Computed values

* tetragonal PbMg₄S₅ [I4/mmm, tetragonal]: DFT (PBEsol) me* 0.47 m_0
* KInP2S7 [C2], -1.5% biaxial strain in the (001) plane: DFT-LDA me* 1.16 m_0
* orthorhombic Al₂B₂N₃P [Pmm2, orthorhombic]: PBE+D3 me* 0.43 m_0
* cubic SrTiO3 [Pm-3m]: r2SCAN meta-GGA me* 0.60 m_0 [expt.: electron mass = 1.5 mₑ (a cyclotron mass, at a low temperature, by quantum oscillations, on electron-doped single crystals)]